FLa₂NO₂ (C2/m) by DFT (r2SCAN) -> ΔHf -3.24 eV per atom
HfNbMo (P4122) by DFT (PBE) -> ΔHf -0.09 eV per atom
LiOH·H₂O (C2/m) by HSE06+D3 -> ΔHf -1.39 eV per atom; vs experiment: formation enthalpy -188.77 kcal/mol for LiOH(H2O) (single crystal, 298 K)
CdGeO₃ (C2/c) by DFT (r2SCAN) -> ΔHf -1.64 eV per atom
PSc (F4̄3m) by hybrid DFT (HSE06) -> ΔHf -1.13 eV per atom; vs experiment: PSc (Fm-3m): formation enthalpy -343 kJ/mol (298 K, Knudsen effusion at 1767-2209 K)
CaMoF5 (C2/c) by DFT (PBE) -> ΔHf -2.94 eV per atom
BiO₄V (P2₁/m) by DFT (PBE) -> ΔHf -1.96 eV per atom
S₁₂Sn₂Ti₅ (C2/m) by r2SCAN+rVV10 -> ΔHf -1.24 eV per atom
Be₂Co₂Si (I4/mmm) by DFT (r2SCAN) -> ΔHf -0.35 eV per atom
Mn3Fe3Si2 (Im-3m) by DFT (PBE) -> ΔHf -0.24 eV per atom
MoN₅NbSi₂ (R3m) by DFT (r2SCAN) -> ΔHf -1.10 eV per atom
PtTe2I6 (P-1) by r2SCAN+rVV10 -> ΔHf -0.17 eV per atom
NS₂YZr (Fddd) by DFT (r2SCAN) -> ΔHf -2.01 eV per atom
PbFCl-type ClOSm by DFT (PBE) -> ΔHf -3.06 eV per atom; vs experiment: formation enthalpy -994.9 kJ/mol (powder, average of published experimental values)
CsFFe₂O₃ (P6₃22) by DFT (PBE) -> ΔHf -1.66 eV per atom
Fe₂O₆W (I4/mmm) by DFT (PBE) -> ΔHf -1.64 eV per atom